Simulation summary

Crystal & Space group & System & Method & Remark & Result & experimental value \\
\hline
HfZrSi$_{2}$O$_{8}$ & I$\bar{4}$ & Ga on the Si site (site 1 of 2), sublattice concentration 1/4 & LAK & doubtful: it includes the strain energy of another functional's geometry & substitution energy 4.7 eV & - \\
PdPtTe$_{2}$ & Pm & - & PBEsol & - & density of states N(E) averaged over approximately E$_{F}$ ± 0.4 eV 0.289 states/eV per atom & - \\
TlBi$_{2}$ & P6/mmm & (11$\bar{2}$0) surface plane, film 14.4 angstroms in thickness & PBE & - & average nearest-neighbor distance 3.281 Å; vertical distance between the film's topmost and bottommost nuclei 11.41 Å; minimum atomic pair distance r$_{min}$ 3.170 Å & - \\
γ-CuTi-type ZrAg & - & Au on the Ag site, sublattice concentration 1/16 & r2SCAN & - & unit-cell edge length a 3.487 Å; unit cell dimension c 6.575 Å; average bond length at the dopant site (14 nearest neighbors) 3.128 Å; relative variation of the volume per atom -0.067 % & - \\
α-V$_{2}$O$_{5}$ & - & neutral vacant O site (3-fold site), simulation box of 28 atoms & LDA & doubtful: the moment doesn't fit the electron count, so bands are partly filled on this k-mesh & total magnetization of the cell 1.875 Bohr magnetons; maximum local spin moment 0.572 Bohr magnetons & - \\
CuSc & Cmcm & - & PBE & doubtful: it includes the strain energy of another functional's geometry & heat of formation -0.2 eV atom⁻¹ & - \\
SnSi$_{3}$O$_{8}$ & C2/m & neutral vacant O site (next to 2 Si and 1 Sn), 48-atom supercell, referenced to the pure elements & r2SCAN & - & energy of formation 5.1 eV & - \\
Ge$_{7}$C & P3m1 & (11$\bar{2}$0) surface plane, film 3.8 angstroms in thickness & r2SCAN & doubtful: it includes the strain energy of another functional's geometry & surface energy γ 0.6 J/m^2 & - \\
triclinic ordered Sb$_2$S$_{0.5}$Se$_{0.5}$Te$_2$ & No. 1 & neutral Se$_{i}$, 30-atom host supercell & HSE06@PBE & doubtful: the k-points may have missed a band edge, or a crossing of bands & calculated largest spacing between adjacent energy levels near the Fermi level 0.539 eV; calculated HOMO-LUMO gap 0.539 eV & - \\
GaAlSb2 & P-4m2 & Se substituting for Sb, 1 in 16 & revPBE & doubtful: it includes the strain energy of another functional's geometry & substitution energy -0.4 eV & - \\
InAlO$_{3}$ & P6$_{3}$/mmc & - & PBEsol & - & unit-cell edge length a 3.256 Å; unit cell dimension c 11.91 Å & - \\
WMoO$_{6}$ & P4mm & Nb on the W site, sublattice concentration 1/4 & LAK & doubtful: it includes the strain energy of another functional's geometry & substitution energy -0.1 eV & - \\
MgC$_{2}$ & I4/mmm & (001) surface plane, film 14.1 angstroms in thickness & PBEsol & - & ionization potential (IP) 6.8 eV & - \\
Mg4CdS5 & I-4m2 & (100) surface, 4.0 Å film & PBEsol & - & CBM depth below vacuum 3.4 eV & - \\
In$_{2}$AlGaS$_{6}$ & R3 & - & PBEsol & - & volume per atom 20 Å³/atom & - \\
AgBiOCl$_{2}$ & Cmcm & nanosheet, 1-layer & rev-vdW-DF2 & - & conduction-band effective mass 0.47 m_e & - \\
hexagonal GaS & - & Se on the S site, sublattice concentration 1/16 & PBEsol+D3 & - & substitution energy 0.4 eV & - \\
In$_{5}$Ga$_{3}$Se$_{5}$S$_{3}$ & P1 & neutral Se on the In site (site 5 of 5), simulation box of 32 atoms & PBE+D4 & - & total magnetization of the cell 1 Bohr magnetons; maximum local spin moment 0.560 Bohr magnetons & - \\
Sn2SiGeO8 & Pmmm & - & r2SCAN & - & arithmetic mean of the Voigt and Reuss shear moduli 117.7 GPa; E$_{VRH}$ 303.5 GPa; polycrystalline Poisson's ratio ν (Hill average) 0.289; polycrystalline P-wave velocity 8.003 km/s; transverse acoustic velocity v$_{T}$ in polycrystalline form 4.362 km/s; Debye characteristic temperature from elastic data 663.1 K & - \\
MgZn$_{3}$O$_{4}$ & P3m1 & - & HSE06@PBE & - & calculated largest spacing between adjacent energy levels near the Fermi level 3.013 eV; calculated HOMO-LUMO gap 3.013 eV & MgZn3O4 (alloy, P63mc): band gap 3.83 eV (film, optical absorption) \\
MoNiSi & F$\bar{4}$3m & (110) surface plane, film 5.9 angstroms in thickness & PBE & - & density of states N(E) averaged over approximately E$_{F}$ ± 0.2 eV 0.820 states/eV per atom; degree of spin polarisation around E$_{F}$ 42.41 %; maximum local spin moment 0.779 Bohr magnetons & - \\
alpha′-CoFe & - & (110) surface plane, film 12.1 angstroms in thickness & PBE & - & surface energy γ 2.3 J/m^2 & - \\
Lu2Si3N4O3 & P-421m & - & HSE06@PBE & - & calculated smallest valence-to-conduction band gap at the same k-point 4.638 eV & - \\
TiGe$_{2}$O$_{6}$ & C2 & (001) surface plane, film 11.6 angstroms in thickness & r2SCAN+rVV10 & - & ionization potential (IP) 8.7 eV & - \\
Li2Si & R-3m & As substituting for Si, 1 in 8 & r2SCAN & - & density of states N(E) averaged over approximately E$_{F}$ ± 0.4 eV 0.195 states/eV per atom & - \\
pyrochlore Cd$_{2}$Ta$_{2}$O$_{7}$ & - & Li on the Cd site, sublattice concentration 1/8 & PBE & - & total magnetization of the cell 0.999 Bohr magnetons; maximum local spin moment 0.660 Bohr magnetons & - \\
MnSnO3 & R3c & - & PBEsol & not the ground state & heat of formation -1.5 eV atom⁻¹ & - \\
Pt2Ni2GeSi3 & Pm & neutral Pt vacancy (site 2 of 2), 32-atom cell, from the pure elements & PW91 & doubtful: it includes the strain energy of another functional's geometry & energy of formation 1.5 eV & - \\
rock-salt CsBr & Fm-3m & (001) surface, 14.4 Å film & LDA & - & surface energy γ 0.2 J/m^2 & - \\
fluorite-type CoSi$_{2}$ & Fm$\bar{3}$m & (110) surface plane, film 5.6 angstroms in thickness & LDA & - & density of states N(E) averaged over approximately E$_{F}$ ± 0.2 eV 0.496 states/eV per atom & - \\
m-GaTe & - & nanosheet, 1-layer & HSE06@PBE & - & CBM depth below vacuum 3.3 eV & - \\
ZrSnO$_{4}$ & P2$_{1}$/c & - & r2SCAN+rVV10 & - & compression modulus 242 GPa & - \\